PBE+D3(BJ) predicts that Ti$_{2}$SnMoS$_{8}$ [P3m1] has a ΔH$_{f}$ of -0.9 eV atom⁻¹. HSE03 gives Ba$_{2}$TiSnO$_{6}$ [Pmm2] a calculated E$_{g}$ (direct) of 3.337 eV. PBE gives yttrium orthoniobate (YNbO$_{4}$) [P2/c] ((010) in-plane biaxial strain of +1.5%, no out-of-plane cell relaxation) an average nearest-neighbour interatomic distance of 1.992 angstrom, a distance from oxygen to the closest atom in its first coordination shell of 1.873 angstrom and a largest O–ligand distance in the first coordination shell of 1.991 angstrom. SevenNet-0 (machine-learned potential) predicts that Ga$_{2}$Al$_{3}$As$_{4}$Sb [R3m] has a ΔH$_{f}$ of -0.4 eV atom⁻¹. PBE gives InGaY$_{2}$N$_{4}$ [P$\bar{4}$2m] ((100) biaxial strain, ε = -0.75%) a cell volume per atom of 16 A^3/atom. CHGNet 0.3.0 (machine-learned potential) predicts that TiV3O8 [P2/m] has a cell volume per atom of 10 A^3/atom. PBE gives Ti$_{3}$IrSi$_{4}$ [Pm] (uniaxially strained by -2.25% along [100], zero transverse strain) a density of states within about 0.2 eV of the Fermi energy of 0.585 states/eV per atom. PBE+D3 predicts that CuSnO$_{2}$ [P4/nmm] has a density of states within about 0.2 eV of the Fermi energy of 0.335 states/eV per atom. PBEsol predicts that cubic Hf<sub>2</sub>SrBaO<sub>6</sub> [Fm-3m] has a cell volume per atom of 14 A^3/atom. PBE gives SnGe2Se3 [Cm] (+0.8% biaxial strain in the (001) plane) a calculated E$_{g}$ (direct) of 0.312 eV. HSE06@PBE predicts that wurtzite GaP [P63mc] has a calculated VBM–CBM gap of 2.1 eV. Experimentally, GaP (P63mc) has a band gap of 2.19 eV (nanostructure, film, 10 K, photoluminescence excitation). LDA gives CuCoAl$_{2}$ [P4/mmm] a density of states within about 0.2 eV of the Fermi energy of 0.468 states/eV per atom, an average electron speed at the Fermi level of 4.576 10⁵ m/s, a Hill-averaged shear modulus G$_{H}$ of 81.36 GPa, a Hill Young's modulus E$_{H}$ of 210.4 GPa, a C$_{11}$ of 245.8 GPa and a C$_{12}$ of 131.1 GPa. PBE gives hcp magnesium metal a lattice parameter a of 3.193 angstrom, a c-axis length of 5.182 angstrom, a density of 1.764 g/cm3, an average nearest-neighbour interatomic distance of 3.180 angstrom and a shortest Mg–X distance (X any atom) of 3.180 angstrom. Experiment gives it a = 3.209, c = 5.211 Å (hcp, 298 K, average of several determinations) and a density of 1.8 g/cm³ (fibre or wire). PET-OMat-S (machine-learned potential) predicts that alpha-Zr [P63/mmc] (remark: without LO-TO splitting) has a highest optical phonon frequency at Γ of 138 cm⁻¹. PBE predicts that a sheet of Ge2NCl (+1% biaxial strain in its plane) has an EA of 4.0 eV. rev-vdW-DF2 gives a nanosheet of ordered Sn$_{0.5}$Ge$_{0.5}$Se (uniaxial strain of +2% parallel to the shortest primitive vector, no Poisson relaxation) (remark: doubtful: the k-points may have missed a band edge, or a crossing of bands) an IP of 5.1 eV.